diffusion Monte Carlo on cohesion (with LDA's fixed nodes, against r²SCAN) run on Sr3P6O6N8 [P-3] finished: change in cohesive energy on going from DFT to diffusion QMC = -0.02 eV per atom
r2SCAN run on hexagonal CsMgCl3 [P63/mmc], (10-10) surface plane finished: ionization potential = 6.49 eV
r2SCAN run on Fe2Be [I4/mcm], (100) surface plane finished: electron work function = 4.33 eV
r2SCAN run on rock-salt TiC, (100) surface plane finished: surface formation energy = 1.78 J m⁻² [observed: TiC (Fm-3m): mean surface energy = 1.19 J/m² (polycrystal)]
r2SCAN run on MnGaAl3 [Imma] finished: E_f = -0.08 eV per atom
r2SCAN run on Ti6PtSb [Pm-3], (201) surface plane finished: surface formation energy = 2.07 J m⁻²
PBEsol+DMFT at 600 K with a fixed double counting, paramagnetic run on NiCo2S4 [C2/m] finished: gap in the paramagnetic DMFT spectral function = 0.0 eV, DMFT mass enhancement 1/Z = 1.63, γ_DMFT per f.u. = 16.6 mJ/(mol K²), largest instantaneous local magnetic moment along one axis from DMFT = 1.34 μ_B, largest screened local moment along one axis from paramagnetic DMFT = 0.37 μ_B [observed: NiCo2S4 (spinel, Fd-3m): band gap = 0 eV (metallic, no gap)]
HSE06 run on BPS4 [I222] finished: calculated band gap = 3.09 eV [observed: BPS4 (alloy, Ibam): band gap = 3.3 eV (UV-vis-NIR spectroscopy)]
r²SCAN+DMFT at 600 K with a fixed double counting run on Cr2VTe4 [C2/m] finished: minimum of the magnetic-ion character at the VBM and at the CBM (DMFT, 0 if gapless or if the gap is set by a wide band) = 0.00 %
r2SCAN run on CuAl5S8 [F-43m] finished: elastic shear modulus = 51 GPa, elastic modulus = 130 GPa
G0W0 from r²SCAN run on NaInO2 [R-3m] finished: smallest direct quasiparticle gap from G0W0 on top of r2SCAN = 4.32 eV, lowest direct bandgap relative to the fundamental bandgap (one-shot GW from r2SCAN) = 0.08 eV [observed: band gap = 3.9 eV (rhombohedral delafossite, powder, diffuse reflectance spectroscopy)]
the RPA on formation and cohesion (on r²SCAN's orbitals) run on SrZn(CO3)2 [R-3] finished: cohesive energy in the random-phase approximation = 5.18 eV per atom, formation energy E_f at the RPA level = -2.02 eV per atom